Calculated properties

Task: estimate the GGA-PBEsol result for Mn₅Al₂ (R3̄m, rhombohedral) (remark: doubtful; without LO-TO splitting).
Answer: maximum zone-center phonon frequency (no LO-TO splitting) 427 cm^-1

Q: What does GGA-PBEsol give for InGaAlAs₃ (P6₃mc, hexagonal) (remark: without LO-TO splitting)?
A: The maximum zone-center phonon frequency (no LO-TO splitting) is 361 cm^-1.

Q: What does PET-OMAD-S (machine-learned potential) give for SrPdSi₃ (I4mm, tetragonal) (remark: without LO-TO splitting)?
A: The maximum zone-center phonon frequency (no LO-TO splitting) is 363 cm^-1.

Task: estimate the GGA-PBEsol result for Ir₃Ni₃Ge₂Si (P6̄2m, hexagonal) (remark: without LO-TO splitting).
Answer: maximum zone-center phonon frequency (no LO-TO splitting) 393 cm^-1

Task: estimate the HISS result for FrLuTe₂ (P6₃/mmc, hexagonal) (remark: without LO-TO splitting).
Answer: maximum zone-center phonon frequency (no LO-TO splitting) 159 cm^-1

Q: What does GGA-PBEsol give for Ti₂VCN₂ (Imm2, orthorhombic) (remark: without LO-TO splitting)?
A: The maximum zone-center phonon frequency (no LO-TO splitting) is 689 cm^-1.

Task: estimate the PET-MAD-S 1.6 (machine-learned potential) result for BiAlF₆ (R3̄, rhombohedral) (under an applied pressure of 16 GPa) (remark: without LO-TO splitting).
Answer: maximum zone-center phonon frequency (no LO-TO splitting) 665 cm^-1

Task: estimate the r²SCAN result for LiSc₂NbO₆ (R3, rhombohedral) (+4.5% (0001) biaxial strain) (remark: without LO-TO splitting).
Answer: maximum zone-center phonon frequency (no LO-TO splitting) 696 cm^-1

Task: estimate the rev-vdW-DF2 result for rhombohedral tungsten disulfide (remark: without LO-TO splitting).
Answer: maximum zone-center phonon frequency (no LO-TO splitting) 425 cm^-1
As measured, WS2 (P63/mmc) has a highest zone-centre phonon of 438.3 cm⁻¹ (powder, 300 K, infrared reflectance).

Task: estimate the HSE result for Na2SrGeBr6 (R3) (remark: without LO-TO splitting).
Answer: maximum zone-center phonon frequency (no LO-TO splitting) 164 cm^-1

Task: estimate the HSE result for D022 TaNi₃ (+2.4% (100) biaxial strain) (remark: without LO-TO splitting).
Answer: maximum zone-center phonon frequency (no LO-TO splitting) 258 cm^-1

Task: estimate the r²SCAN result for WFe₄ (I4/mmm, tetragonal) (remark: without LO-TO splitting).
Answer: maximum zone-center phonon frequency (no LO-TO splitting) 314 cm^-1

Q: What does PET-MAD-S 1.6 (machine-learned potential) give for CdHg₄STe₄ (Imm2, orthorhombic) (remark: without LO-TO splitting)?
A: The maximum zone-center phonon frequency (no LO-TO splitting) is 223 cm^-1.

Q: What does SG4 give for GaAl₄N₂P₃ (I4̄m2, tetragonal) (remark: without LO-TO splitting)?
A: The maximum zone-center phonon frequency (no LO-TO splitting) is 573 cm^-1.

Q: What does HSE give for AuCd₂GaTe₄ (I4̄2m, tetragonal) (remark: without LO-TO splitting)?
A: The maximum zone-center phonon frequency (no LO-TO splitting) is 195 cm^-1.

Q: What does r²SCAN give for C40 molybdenum disilicide ((101̄0) plane strained biaxially by +2.4%, remaining dimensions unchanged) (remark: without LO-TO splitting)?
A: The maximum zone-center phonon frequency (no LO-TO splitting) is 385 cm^-1.
As measured, unstrained MoSi2 (I4/mmm) has a highest zone-centre phonon of 440 cm⁻¹ (Raman scattering).

Q: What does MACE-MPA-0 (machine-learned potential) give for LaIrNi (Imma) (remark: without LO-TO splitting)?
A: The maximum zone-center phonon frequency (no LO-TO splitting) is 209 cm^-1.

Task: estimate the optPBE-vdW result for velikite (Cu₂HgSnS₄) (remark: without LO-TO splitting).
Answer: maximum zone-center phonon frequency (no LO-TO splitting) 315 cm^-1

Task: estimate the GGA-PBEsol result for Mg₂Hg₄TeSSe₄ (C2/m, monoclinic) (remark: without LO-TO splitting).
Answer: maximum zone-center phonon frequency (no LO-TO splitting) 275 cm^-1

Task: estimate the HSE03 result for La2Cd4Zn2GaSn (C222) (remark: without LO-TO splitting).
Answer: maximum zone-center phonon frequency (no LO-TO splitting) 192 cm^-1

Q: What does HSE give for Y₂TeS (R3̄m, rhombohedral) (remark: without LO-TO splitting)?
A: The maximum zone-center phonon frequency (no LO-TO splitting) is 315 cm^-1.

Task: estimate the WC result for GaAlN₂ (P4/mmm, tetragonal) (under an applied pressure of 12 GPa) (remark: without LO-TO splitting).
Answer: maximum zone-center phonon frequency (no LO-TO splitting) 704 cm^-1

Q: What does GGA-PBEsol give for Al5As3Sb2 (R3m) (on the lattice of Ga5As3Sb2) (remark: without LO-TO splitting)?
A: The maximum zone-center phonon frequency (no LO-TO splitting) is 376 cm^-1.

Task: estimate the GGA-PBEsol result for WN (tungsten mononitride) (Pnma, orthorhombic) (remark: without LO-TO splitting).
Answer: maximum zone-center phonon frequency (no LO-TO splitting) 645 cm^-1

Task: estimate the HSE result for Ti₂Ta₅Nb (I4/mmm, tetragonal) (remark: without LO-TO splitting).
Answer: maximum zone-center phonon frequency (no LO-TO splitting) 227 cm^-1

Task: estimate the Tersoff (force field) result for Si3Ge7 (R3m) (+2% biaxial strain in the (0001) plane, other dimensions held) (remark: without LO-TO splitting).
Answer: maximum zone-center phonon frequency (no LO-TO splitting) 463 cm^-1

Q: What does MACE-MPA-0 (machine-learned potential) give for BaPt₂Cd₂ (I4/mmm, tetragonal) (under an applied pressure of 3 GPa) (remark: without LO-TO splitting)?
A: The maximum zone-center phonon frequency (no LO-TO splitting) is 140 cm^-1.

Task: estimate the LDA result for YAgSn2S4 (P2/m) (remark: without LO-TO splitting).
Answer: maximum zone-center phonon frequency (no LO-TO splitting) 285 cm^-1

Q: What does LDA give for wurtzite ZnO (P63mc) (remark: without LO-TO splitting)?
A: The maximum zone-center phonon frequency (no LO-TO splitting) is 558 cm^-1.
In the lab, it shows a highest zone-centre phonon of 551.7 cm⁻¹ (single crystal, 10 K, inelastic neutron scattering).

Q: What does Stillinger-Weber (force field) give for Hg₄Se₃Te (R3m, rhombohedral) (-1.2% (112̄0) biaxial strain) (remark: without LO-TO splitting)?
A: The maximum zone-center phonon frequency (no LO-TO splitting) is 215 cm^-1.

Task: estimate the MACE-MPA-0 (machine-learned potential) result for MnZn₂CoSe₄ (P4̄2m, tetragonal) (remark: doubtful: it relaxed to a cell whose proportions differ from the given one's by over 8%; without LO-TO splitting).
Answer: maximum zone-center phonon frequency (no LO-TO splitting) 200 cm^-1

Task: estimate the GGA-PBEsol result for Ir₅Ni (P4/mmm, tetragonal) (+2% (110) biaxial strain) (remark: without LO-TO splitting).
Answer: maximum zone-center phonon frequency (no LO-TO splitting) 230 cm^-1